Crystal  Space group  Case  Functional  Remark  Result  experiment
Mg2SnCdS4  P4/mmm  -  MACE-MPA-0 (machine-learned potential)  -  Hill shear modulus 27.99 GPa; Hill Young's modulus E_H 73.08 GPa; elastic stiffness coefficient c11 101.3 GPa; elastic stiffness coefficient c12 45.14 GPa; elastic stiffness coefficient c13 40.91 GPa; elastic stiffness coefficient c33 107.6 GPa  -
IrCu  P-6m2  -  DFT (PBE)  -  atomic volume 13.5 Å^3/atom  -
Fe2PtNi  Cmmm  -  DFT (PBEsol)  -  distance from Fe to its farthest first-shell neighbor 2.612 Å  -
HfTiS4  P-4m2  -  revPBE+U  -  m_h* (harmonic average over directions) 0.387 m_0  -
Cs4Ge3S3  Fmm2  at p = 1 GPa  DFT (r2SCAN)  -  distance from S to its farthest first-shell neighbor 2.498 Å; volume change -5.306 %  -
CrWN2  R-3m  cell parameters taken from CrNbN2  DFT (LDA)  -  density of states N(E) averaged over approximately E_F ± 0.2 eV 0.692 states/eV per atom; average electron speed at the Fermi level 4.427 10⁵ m/s; DOS spin polarization near E_F 4.48 %; highest spin magnetic moment among all atomic sites 1.915 μ_B  -
face-centered cubic Ti  -  +0.8% uniaxial strain parallel to [110]  PET-OMat-S (machine-learned potential)  -  atomic volume 17.3 Å^3/atom  unstrained Ti (P63/mmc): volume = 17.64 Å³/atom (diffraction)
Ge2SiC  Cm  -  WC  doubtful: it includes the strain energy of another functional's geometry  ΔE_f 0.35 eV per atom  -